When rock-salt yttrium monobismuthide (Fm-3m) is calculated with r2SCAN+rVV10, the volume per atom is 31 Å³/atom.

We ran DFT-r2SCAN on monoclinic Mg2 O5 S1(101) (C2/m) and found that its surface energy γ is 0.7 J m⁻².

When orthorhombic C4H6O3N2 (P212121) is calculated with r2SCAN+D4, the magnetic moment is 0.0 μB per atom.

We ran DFT-r2SCAN on tetragonal Fe1 Ni8 (I4/mmm) and found that its incompressibility is 219 GPa.

When rhombohedral Ag3 K3 Sb2 (R-3m) is calculated with r2SCAN+rVV10, the density is 4.72 g/cm^3, the signed distance to the hull of all other phases (positive above) is -15 meV atom⁻¹ and the cohesive energy is 2.63 eV atom⁻¹.

We ran DFT-HSE06 on cubic zirconium oxide sulfide and found that its calculated smallest direct band-gap energy Eg,dir is 4.24 eV.

We ran diffusion Monte Carlo on cohesion (with LDA's fixed nodes) on monoclinic Mg3 Se2 Te1 (Cc) and found that its atomisation energy per atom calculated with diffusion QMC is 3.43 eV atom⁻¹.

When orthorhombic Ag1 Rb2 Se4 V1 (Fddd) is calculated with DFT-HSE06, the calculated smallest direct band-gap energy Eg,dir is 2.09 eV and the bandgap calculated with spin–orbit coupling (SOC) is 1.96 eV.

As measured, ZrSe3 (P21/m) has an optical gap of 1.1 eV (for indirect transitions, at room temperature, from a Tauc plot of absorption, on a single crystal). We ran QSGW with the vertex on monoclinic ZrSe3 (zirconium triselenide) (P21/m) and found that its fundamental gap from vertex-corrected quasiparticle self-consistent GW is 1.01 eV and its minimum direct band gap from QSGW with vertex corrections is 1.42 eV.

We ran DFT-r2SCAN on trigonal Au3 Ga2 Mg1(0001) (P-3m1) and found that its WF is 4.6 eV.

We ran r2SCAN, harmonic on epsilon-TiH2 (I4/mmm) and found that its r2SCAN wavenumber of the lowest Γ-point optical phonon (negative when imaginary) is 1086 cm-1, its max. phonon frequency at q = 0 (r2SCAN, without NAC) is 1406 cm-1, its DFT (r2SCAN) frequency of the lowest-lying period-doubling lattice mode (imaginary taken as negative) is 176 cm-1, its r2SCAN most negative phonon frequency (0 if no imaginary modes) is 0 cm-1, its highest phonon frequency calculated with r2SCAN is 1425 cm-1 and its first moment of the normalized r2SCAN phonon density of states is 915 cm-1.

When LiAsTeO6 (P312) is calculated with DFT-HSE06, the calculated smallest direct band-gap energy Eg,dir is 4.97 eV.

When monoclinic ordered Ta0.5Nb0.5O2(001) (C2/m) is calculated with DFT-r2SCAN, the surface energy γ is 0.9 J m⁻².

When double perovskite Ba2NiMoO6 (Fm-3m) is calculated with DFT-r2SCAN, the incompressibility is 144 GPa.

We ran DFT-r2SCAN on Mn4Fe2Ga3 (P-3m1) and found that its density is 7.34 g/cm^3, its signed distance to the hull of all other phases (positive above) is 52 meV atom⁻¹, its cohesive energy is 3.55 eV atom⁻¹ and its total DOS at the Fermi energy is 0.57 per eV per atom.

We ran r2SCAN+rVV10 on tetragonal As1 Cu3 Te4 (I-42m) and found that its incompressibility is 60 GPa.

We ran r2SCAN+U on tetragonal Ga2 O4 V1 (P4122) and found that its volume per atom is 10 Å³/atom.

When hexagonal N1 Zr3 (P6322) is calculated with DFT-r2SCAN, the E_form is -1.0 eV atom⁻¹.

When rhombohedral C3 Hf4 P1 (R-3m) is calculated with DFT-r2SCAN, the incompressibility is 214 GPa.

We ran DFT-r2SCAN on BaSr3SbAsO (I4mm) and found that its volume per atom is 31 Å³/atom.

When the (101) surface of Ti5AlSb2 (I4/mcm) is calculated with DFT-r2SCAN, the surface energy γ is 1.7 J m⁻².

When monoclinic Ba1 Ca1 Fe4 O7 (Cc) is calculated with r2SCAN+U, the modulus of elasticity in shear is 32 GPa and the Young's modulus is 87 GPa.

When cubic Al1 Fe2 Re1(211) (Fm-3m) is calculated with DFT-r2SCAN, the WF is 4.4 eV.

When Ba2YTaO6 (I4/m) is calculated with derived from the RPA on formation and cohesion (on r2SCAN's orbitals), the RPA-calculated energy of formation per atom of oxygen is -5.82 eV.

We ran DFT-r2SCAN on cubic TaO (tantalum(II) oxide) (Pm-3m) and found that its density is 13.16 g/cm^3, its signed distance to the hull of all other phases (positive above) is 25 meV atom⁻¹, its cohesive energy is 7.52 eV atom⁻¹ and its total DOS at the Fermi energy is 0.27 per eV per atom.

When monoclinic Co2 O8 Te3 (C2/c) is calculated with a test of r2SCAN+U's magnetic order (no splitting calculated) (remark: not an altermagnet), the average altermagnetic spin splitting (HSE06) is 0.000 eV.

We ran DFT-r2SCAN on monoclinic K2WO4 (potassium wolframate) (C2/m) and found that its magnetic moment is 0.0 μB per atom.

We ran DFT-r2SCAN on IrIn2 (Fm-3m) and found that its modulus of elasticity in shear is 36 GPa and its Young's modulus is 98 GPa.

When orthorhombic Cu2 S1 Sn1 Te2 (Cmc21) is calculated with DFT-r2SCAN, the modulus of elasticity in shear is 24 GPa and the Young's modulus is 63.4 GPa.

When triclinic O3 Ra1 Si1 (P-1) is calculated with DFT-HSE06, the calculated smallest direct band-gap energy Eg,dir is 5.38 eV.

When LiCdCl3 (C2/m) is calculated with DFT-r2SCAN, the magnetic moment is 0.0 μB per atom.

When hexagonal Sr1 Zn2 (P6/mmm) is calculated with DFT-r2SCAN, the magnetic moment is 0.0 μB per atom.